HfZrC$_{2}$ (No. 123) by DFT (r2SCAN) (remark: doubtful: it includes the strain energy of another functional's geometry) → energy of mixing from ZrC and HfC in the Fm-3m structure 3.114 meV/atom
BaS3 (P-421m) by DFT (LDA) → electron effective mass 0.52 m_e
Hf (Fm-3m) by DFT (PBEsol) → density of states within about 0.2 eV of the Fermi level 1.425 states/eV per atom, mean Fermi velocity 4.776 10⁵ m/s, shear modulus (Hill average) 47.50 GPa, Young's modulus (Hill average) 124.5 GPa, elastic constant C11 148.0 GPa, elastic constant C12 90.32 GPa [observed: Hf (P63/mmc): Young's modulus 137.9 GPa; Hf (hcp, P63/mmc): shear modulus 56 GPa (polycrystal, 298 K)]
AlBNAs (No. 160), +0.8% (10$\bar{1}$0) biaxial strain by PBEsol+D3 → energy relative to the unstrained cell 1.702 meV/atom, mean in-plane stress, positive in tension 2.924 GPa
alpha-MgH$_{2}$ (No. 136), -0.5% strain applied along the [110] axis by PBEsol on HSE06 bands + SOC → electron mobility at 300 K (mean over directions) 220.2 cm²/(V s), electron mobility at 300 K (along the stress) 173.1 cm²/(V s), electron mobility at 300 K (across the stress, on average) 243.7 cm²/(V s)
Na4Br3F (Pm-3m) by DFT (PBEsol) → volume 23.6 Å³/atom
LiScO2 (I41/amd) by SCAN → volume 10.1 Å³/atom
B3 ZnO, +4.5% biaxial strain in (111), no Poisson relaxation by GW (G0W0@PBE) → calculated smallest direct gap 1.417 eV [observed: unstrained ZnO (zinc blende, F-43m): band gap 3.27 eV]
AlB2-type VB2 (P6/mmm), at 10 GPa by DFT (PBEsol) → density of states within about 0.2 eV of the Fermi level 0.373 states/eV per atom, mean Fermi velocity 5.271 10⁵ m/s, shear modulus (Hill average) 279.0 GPa, Young's modulus (Hill average) 656.5 GPa, elastic constant C11 776.2 GPa, elastic constant C12 147.0 GPa [observed: VB2 (P6/mmm) at ambient pressure: Young's modulus 510 GPa]
ceria (CeO2) (Fm-3m), at 5 GPa by DFT (PBEsol) → volume 12.8 Å³/atom [observed: CeO2 (Fm-3m) at ambient pressure: volume 13.20 Å³/atom (diffraction)]
antifluorite Rb2S (Fm-3m) by DFT (r2SCAN) → volume 39.1 Å³/atom [observed: volume 37.31 Å³/atom (diffraction)]
WMoN$_{2}$ (No. 156) by DFT (PBEsol) (remark: doubtful) → resistivity at 300 K 56.4 μΩ cm
stishovite (SiO$_{2}$) (No. 136), P = 4 GPa by DFT (PBEsol) → elastic constant C13 196.9 GPa, elastic constant C33 737.3 GPa, elastic constant C44 247.5 GPa, Poisson's ratio (Hill average) 0.220, longitudinal speed of sound in a polycrystal 11.83 km/s, transverse speed of sound in a polycrystal 7.090 km/s [observed: SiO2 (P42/mnm) at ambient pressure: Poisson's ratio 0.217 (single crystal, Hill average of measured single-crystal constants); SiO2 (stishovite (rutile structure), P42/mnm) at ambient pressure: C13 203 GPa (298 K), C33 776 GPa (298 K), C44 252 GPa (298 K); SiO2 (stishovite, P42/mnm) at ambient pressure: longitudinal speed of sound 11.78 km/s (polycrystal, 298 K, ultrasonic interferometry), transverse speed of sound 7.16 km/s (300 K)]
YGa$_{2}$ (No. 191), +3.6% (0001) biaxial strain by DFT (PBEsol) → resistivity times mean free path, ρλ (in the basal plane) 15.48 10⁻¹⁶ Ω m², resistivity times mean free path, ρλ (along c) 11.04 10⁻¹⁶ Ω m², mean in-plane stress, positive in tension 2.559 GPa
CSi$_{7}$ (No. 115) by PET-OMAD-S (machine-learned potential) → bulk modulus 105 GPa
Ti (No. 225) by EAM (force field) → bulk modulus 99 GPa [observed: Ti (hcp, P63/mmc): bulk modulus 106 GPa]
InYNAs (No. 156) by DFT (r2SCAN) → electron effective mass 0.19 m_e
Ti3Ta3Al2 (R32) by DFT (r2SCAN) → volume 16.9 Å³/atom
GaBPSb (No. 156) by PET-OMAD-S (machine-learned potential) → volume 18.9 Å³/atom
TaWC (P3m1) by DFT (r2SCAN) → volume 13.1 Å³/atom
antifluorite K$_{2}$Te, +1% strain applied along the [001] axis by SCAN → calculated smallest direct gap 2.563 eV
PtS (P42/mmc), -2% biaxial strain in the (001) plane by PET-OMat-S (machine-learned potential) → energy relative to the unstrained cell 6.183 meV/atom, mean in-plane stress, positive in tension -2.756 GPa
rock-salt MgS by PBE+D3(BJ) → electron effective mass 0.34 m_e
NaLi$_{3}$H$_{4}$ (No. 221) by GW (G0W0@PBE) → calculated band gap 5.44 eV